{"compound": "CsTe4TlY2", "space_group": "P-6m2", "method": "SG4", "total (electronic + ionic) dielectric constant": 15.9}
{"compound": "wurtzite magnesia", "method": "PBEsol", "total (electronic + ionic) dielectric constant": 6.0, "experiment": "MgO (periclase, Fm-3m): static permittivity 9.8"}
{"compound": "CsH3Sr", "space_group": "Pm-3m", "system": "+1% [001] uniaxial strain", "method": "PBEsol", "total (electronic + ionic) dielectric constant": 18.6}
{"compound": "Hf2O8TiZr", "space_group": "P-42m", "system": "+0.5% equibiaxial strain in (001)", "method": "PBEsol", "total (electronic + ionic) dielectric constant": 31.2}
{"compound": "BeHg3S4", "space_group": "P-43m", "method": "PBEsol", "remark": "doubtful", "total (electronic + ionic) dielectric constant": 19.7}
{"compound": "rutile hafnium dioxide", "method": "PBEsol", "total (electronic + ionic) dielectric constant": 26.1, "experiment": "HfO2 (phase not stated): static permittivity 25 (gate dielectric)"}
{"compound": "KPb2RbSb2", "space_group": "P3m1", "method": "PBEsol", "remark": "doubtful", "total (electronic + ionic) dielectric constant": 16.2}
{"compound": "Cd2HfN4Zr", "space_group": "P2/m", "method": "PBEsol", "total (electronic + ionic) dielectric constant": 68.9}
{"compound": "CsNaPdSi2", "space_group": "P-6m2", "method": "r²SCAN", "remark": "doubtful", "total (electronic + ionic) dielectric constant": 12.0}
{"compound": "BeO", "space_group": "P42/mnm", "method": "PBEsol", "total (electronic + ionic) dielectric constant": 6.9, "experiment": "BeO (P63mc): static permittivity 7.35 (293 K, dielectric measurement at 2 MHz)"}
{"compound": "Cu2HfMgTe4", "space_group": "I-42m", "method": "PBEsol", "remark": "doubtful", "total (electronic + ionic) dielectric constant": 12.4}
{"compound": "LiZn2ScO4", "space_group": "I-42m", "method": "PBEsol", "total (electronic + ionic) dielectric constant": 8.3}